C1b MgAgAs was studied in PBEsol, where its bulk modulus equals 75 GPa.
Within PBEsol, MgAgSb in F-43m is found to have a bulk modulus of 67 GPa.
Nb2Fe2SbAs in P-4m2 was studied in PBEsol, where its bulk modulus equals 194 GPa.
Within PBEsol, fluorite CdF2 in Fm-3m, cubic (at 2.5 GPa) is found to have a bulk modulus of 122 GPa. Experimentally, CdF2 (Fm-3m) at ambient pressure has a bulk modulus of 105.4 GPa (adiabatic).
Within r²SCAN, Ir1 Sc1 Si3 in I4mm, tetragonal is found to have a bulk modulus of 139 GPa.
blue gold (AuIn2) was studied in PET-OMAD-S (machine-learned potential), where its bulk modulus equals 68 GPa.
Within LDA, rock-salt SrO is found to have a bulk modulus of 105 GPa. In the lab, SrO (Fm-3m) shows a bulk modulus of 88 GPa (ultrasonic pulse-echo).
O4 Si1 Ti1 in I-4m2, tetragonal was studied in PBE (remark: doubtful: the cell's symmetry or starting geometry may have kept it from a lower structure), where its bulk modulus equals 110 GPa.